{"formula": "PtLi₂F₆", "sg": "P4₂/mnm", "case": "+3% biaxial strain in the (001) plane, other dimensions held", "xc": "PBEsol", "remark": "doubtful", "hole effective mass m_h* harmonically averaged over directions [m_e]": 7.988}
{"formula": "Cd₂MgS₂Se", "sg": "P3m1", "xc": "r2SCAN+D3(BJ)-ATM", "computed direct gap E_g,dir [eV]": 1.686}
{"formula": "B1 RbBr", "case": "at 0.5 GPa", "experiment": "RbBr (Fm-3m) at ambient pressure: volume 40.65 Å³/atom (diffraction)", "xc": "PBE+SOC", "volume [Å³ per atom]": 42}
{"formula": "VTaS₅", "sg": "C2/m", "xc": "LAK", "remark": "doubtful: it includes the strain energy of another functional's geometry", "formation enthalpy [eV per atom]": -0.7}
{"formula": "InF3", "sg": "Pm-3m", "experiment": "InF3 (R-3c): volume 15.19 Å³/atom (diffraction)", "xc": "CHGNet 0.3.0+D3(BJ) (machine-learned potential)", "volume [Å³ per atom]": 18}
{"formula": "MgZnO2", "sg": "R-3m", "xc": "PBE", "hole effective mass m_h* harmonically averaged over directions [m_e]": 1.168}
{"formula": "Hf₂AgInO₆", "sg": "I-42m", "xc": "PW91", "computed direct gap E_g,dir [eV]": 1.198}
{"formula": "CuAu-ordered GaInSb₂", "sg": "P-4m2", "case": "-4.5% biaxial strain in the (110) plane, other dimensions held", "xc": "PBE", "elastic strain energy [meV atom⁻¹]": 43.60, "avg. in-plane stress (+ = tension) [GPa]": -5.148}
{"formula": "Co", "sg": "Fm-3m", "experiment": "Co (cubic close-packed (fcc), nanocrystalline, Fm-3m): ordered moment 1.8 μB (film, 21.6 nm, for Co, 300 K, SQUID magnetometry)", "xc": "PBE", "average DOS within approximately ±0.2 eV of the Fermi level [states/eV per atom]": 1.127, "mean Fermi velocity ⟨v_F⟩ [10⁵ m/s]": 3.789, "spin polarization near E_F [%]": -73.56, "largest atomic spin magnetic moment [μ_B]": 1.661}
{"formula": "PdCo₃GeSi₃", "sg": "R3", "case": "-2.4% uniaxial strain along [0001]", "xc": "PBE+rVV10L", "average DOS within approximately ±0.2 eV of the Fermi level [states/eV per atom]": 0.431}
{"formula": "1T-HfS2", "sg": "P-3m1", "case": "+1.5% biaxial strain in the (0001) plane", "xc": "PBE+D3(BJ)", "average electron effective mass [m_e]": 0.64}
{"formula": "SnCu₂ZnO₄", "sg": "P4mm", "case": "at 6 GPa", "xc": "LDA+SOC", "average DOS within approximately ±0.2 eV of the Fermi level [states/eV per atom]": 0.346}
{"formula": "Sn₂Ni₃Ag₂", "sg": "C2/m", "case": "+1.5% uniaxial strain along [010]", "xc": "PBE", "volume [Å³ per atom]": 18}
{"formula": "α-quartz SiO₂", "case": "+2% biaxial strain in the (0001) plane", "experiment": "unstrained SiO2 (quartz, P3121): band gap 9.0 eV (approximate)", "xc": "GW (G0W0 from PBE)", "computed bandgap energy [eV]": 8.6}
{"formula": "CdAs2O6", "sg": "P-31m", "xc": "PBE", "elastic constant C33 [GPa]": 152.3, "elastic constant C44 [GPa]": 35.99, "Poisson's ratio (Voigt–Reuss–Hill average)": 0.303, "polycrystalline longitudinal sound velocity [km/s]": 6.044, "transverse wave speed c_T in a polycrystalline solid [km/s]": 3.213, "elastic-constant Debye temperature T_D [K]": 471.6}
{"formula": "SrNaP", "sg": "P-62m", "xc": "PET-MAD-S 1.6 (machine-learned potential)", "lowest ω_opt(Γ) (< 0 if imaginary) [cm-1]": 89.62}
{"formula": "SnS₂", "case": "isolated sheet", "xc": "PBE+D3(BJ)", "ionization potential (IP) [eV]": 6.8}
{"formula": "Mg₂Cd₂S₃Te", "sg": "Pmmm", "xc": "SevenNet-l3i5 (machine-learned potential)", "polycrystalline shear modulus in the Voigt-Reuss-Hill approximation [GPa]": 26.37, "VRH Young's modulus [GPa]": 69.65, "Poisson's ratio (Voigt–Reuss–Hill average)": 0.321, "polycrystalline longitudinal sound velocity [km/s]": 4.583, "transverse wave speed c_T in a polycrystalline solid [km/s]": 2.355, "elastic-constant Debye temperature T_D [K]": 281.5}
{"formula": "Pb₃Ga", "sg": "Fm-3m", "xc": "r2SCAN", "volume [Å³ per atom]": 29}
{"formula": "NaAg3I4", "sg": "P-43m", "case": "-0.75% biaxial strain in the (001) plane", "xc": "PBEsol", "mass per unit volume [g/cm3]": 4.946, "mean nearest-neighbour (NN) spacing [Å]": 2.833, "minimum first-shell distance around Na [Å]": 3.007, "longest Na bond length in the first coordination shell [Å]": 3.007, "perpendicular strain ε_⊥ along the (001) normal [%]": 1.236}
{"formula": "SiS2-type BeCl₂", "case": "+1.2% biaxial strain in the (001) plane", "xc": "LDA", "hole effective mass m_h* harmonically averaged over directions [m_e]": 2.693, "elastic strain energy [meV atom⁻¹]": 0.448, "avg. in-plane stress (+ = tension) [GPa]": 0.276}
{"formula": "ZnSnMg₂O₄", "sg": "I4mm", "case": "at 4 GPa", "xc": "PBEsol", "average electron effective mass [m_e]": 0.31}
{"formula": "MoAs", "sg": "I4₁md", "xc": "WC", "average DOS within approximately ±0.2 eV of the Fermi level [states/eV per atom]": 0.704, "mean Fermi velocity ⟨v_F⟩ [10⁵ m/s]": 3.423}
{"formula": "zinc-blende GaP", "experiment": "highest zone-centre phonon 367.3 cm⁻¹ (zinc blende, 300 K, Raman scattering)", "xc": "r2SCAN+D3(BJ)", "remark": "without LO-TO splitting", "top zone-centre optical mode [cm-1]": 374}
{"formula": "TiHf₂ZrS₈", "sg": "C222", "xc": "PBE", "lattice parameter a [Å]": 7.078, "b-axis length [Å]": 11.11, "length of lattice vector c [Å]": 7.084, "mass per unit volume [g/cm3]": 4.486, "mean nearest-neighbour (NN) spacing [Å]": 2.477, "minimum first-shell distance around Hf [Å]": 2.519}
{"formula": "VSe", "sg": "Cmcm", "case": "+0.75% shear strain between [010] and [001]", "xc": "RPBE", "computed bandgap energy [eV]": 0.5}
{"formula": "GaCN2", "sg": "P63/mmc", "xc": "optB88-vdW", "remark": "doubtful", "average DOS within approximately ±0.2 eV of the Fermi level [states/eV per atom]": 0.154}
{"formula": "ReSnS₄", "sg": "Imma", "xc": "PBE", "mass per unit volume [g/cm3]": 5.187, "mean nearest-neighbour (NN) spacing [Å]": 2.422, "lattice parameter a [Å]": 6.530, "b-axis length [Å]": 7.823, "length of lattice vector c [Å]": 10.86, "avg. NN distance at the Re site (6 neighbors) [Å]": 2.394}
{"formula": "MnCr₃Li₄O₈", "sg": "P-1", "xc": "r2SCAN", "largest atomic spin magnetic moment [μ_B]": 3.710}
{"formula": "Cd3SSeTe", "sg": "Imm2", "xc": "PW91", "computed direct gap E_g,dir [eV]": 0.401}
{"formula": "InYN₂", "sg": "P-3m1", "case": "at 6 GPa", "xc": "PBEsol", "volume [Å³ per atom]": 13}
{"formula": "WTeMo₂O₁₂", "sg": "P4", "case": "-2.25% biaxial strain in the (100) plane, other dimensions held", "xc": "PBE", "computed bandgap energy [eV]": 0.9}